Simulation summary

Compound & Space group & System & Theory & Remark & Result & observed \\
\hline
Hf3ZrS2Se6 & P3m1 & - & r2SCAN+D3(BJ) & - & calculated direct band gap 1.271 eV & - \\
W2CrMn & Fm-3m & - & r²SCAN & - & incompressibility 305 GPa & - \\
Hf2CoNiSi2Ge2 & Pm & Pm order with 75% unlike pairs & AM05 & - & N(E) within ~0.4 eV of E_F 0.423 states/eV per atom & - \\
CsRbF4 & I41/amd & - & HSE06 & - & hole eff. mass (directional harmonic avg.) 0.834 m_e & - \\
face-centered cubic argon & - & - & LDA & - & calculated direct band gap 8.392 eV & band gap = 14.16 eV (limit of the j=3/2 exciton series) \\
CaPdGaGe (calcium palladium gallium germanide) & R3m & - & revTPSS & - & N(E) within ~0.2 eV of E_F 0.427 states/eV per atom; average Fermi velocity 6.126 10⁵ m/s & - \\
Ru2Ni3PtAl6 & P4/mmm & - & r²SCAN & - & atomic volume 12.8 Å^3/atom & - \\
scandium oxide chloride & C2/m & - & LDA & - & hole eff. mass (directional harmonic avg.) 1.279 m_e & - \\
C8H8BrNO2 & P21 & P = 2 GPa & rVV10 & - & lowest ω_opt(Γ) (< 0 if imaginary) 35.75 cm⁻¹ & - \\
MoMnIrGe (molybdenum manganese iridium germanide) & F-43m & - & PET-OMat-S (machine-learned potential) & - & formation energy from the elements -0.19 eV per atom & - \\
MgCd4S3Te2 & R3m & -1.5% uniaxial strain along [0001] & PBEsol & - & atomic volume 27.9 Å^3/atom & - \\
VSnTiS6 (vanadium tin titanium sulfide) & Cm & - & r2SCAN+D3(BJ) & - & spin polarization near the Fermi level 96.69 %; largest on-site spin moment 1.144 μ_B & - \\
ordered Rb2.5Li0.5Sb0.5As0.5 & R3m & constrained to the K5LiSbAs lattice & PBEsol & - & electron effective mass 0.15 m_e & - \\
Pb2SrCaS4 & P2/m & - & HSE06 & - & calculated E_g 2.40 eV & - \\
TiSnS2Se2 & Cm & -1.6% [010] uniaxial strain & rVV10 & - & atomic volume 23.7 Å^3/atom & - \\
PdHg2Zn2 intermetallic & R-3m & - & HSE06 & - & calculated E_g 0.00 eV & - \\
Ni5Co2Pt4 intermetallic & Cm & constrained to the Ni5Co2Cu4 lattice & PBEsol & - & net magnetic moment μ 0.66 μ_B/atom & - \\
ordered YSc0.5In0.5N2 & Fmmm & - & r²SCAN & - & electron effective mass 0.32 m_e & - \\
Ni4AgGa intermetallic & Cmmm & - & HSE06 & - & lowest ω_opt(Γ) (< 0 if imaginary) 114.1 cm⁻¹ & - \\
zinc monoxide & R3m & - & r²SCAN & - & electron effective mass 0.18 m_e & ZnO (P63mc): electron mass = 0.3 m_e \\
C12H28NiP2Se4 & P21/c & - & rVV10 & doubtful & electron effective mass 2.23 m_e & - \\
CrPt2Cd intermetallic & P4/mmm & +2.4% [110] uniaxial strain & AM05 & - & net magnetic moment μ 0.00 μ_B/atom & - \\
xenon & Im-3m & P = 1.5 GPa & GW (G₀W₀@HSE06) & - & calculated direct band gap 9.463 eV; median optical transition energy E_med 12.97 eV & Xe (solid, Fm-3m) at ambient pressure: band gap = 9.3 eV (55 K) \\
YSn2 intermetallic & P6/mmm & - & PBEsol & - & N(E) within ~0.2 eV of E_F 0.803 states/eV per atom; average Fermi velocity 5.396 10⁵ m/s & - \\
CsK5Sb2 & P3m1 & - & r²SCAN & - & Voigt–Reuss–Hill shear modulus 6.18 GPa; Young's modulus E in the Hill approximation 15.91 GPa; elastic modulus C11 23.54 GPa; elastic modulus C12 10.52 GPa; elastic modulus C13 4.87 GPa & - \\
Pt2CoNiAl6 intermetallic & Pm & (001) plane strained biaxially by +4.5%, remaining dimensions unchanged & WC & - & calculated E_g 0.00 eV & - \\
alpha-Bi2O3 & P21/c & +1% uniaxial strain along [100] & GW (G₀W₀@HSE06) & - & calculated E_g 3.43 eV & unstrained Bi2O3 (α, monoclinic, P21/c): band gap = 2.85 eV \\
FeIr2Ge (iron iridium germanide) & Fm-3m & - & r²SCAN & doubtful & atomic volume 13.9 Å^3/atom & - \\
TiAu4 intermetallic & I4/m & - & HSE06 & doubtful: the average over energy may be far from the value at the Fermi level itself, and can even change the other way & N(E) within ~0.2 eV of E_F 0.337 states/eV per atom & - \\
FeCoPd6 intermetallic & P4/mmm & (001) plane strained biaxially by -2.25% & PET-OMat-S (machine-learned potential) & - & atomic volume 14.3 Å^3/atom & - \\
Ag2CuIn9 intermetallic & C2/m & - & PBEsol & - & formation energy from the elements 0.08 eV per atom & - \\
ZnN6 (zinc nitride) & C2 & P = 6 GPa & PBEsol & - & lowest photon energy hν with α ≥ 10 μm⁻¹ 3.324 eV; reflectivity at 589 nm 17.26 %; index of refraction at 589 nm 2.421; extinction coefficient κ (λ = 589 nm) 0.000; index of refraction at 193 nm 0.889; extinction coefficient κ (λ = 193 nm) 2.011 & - \\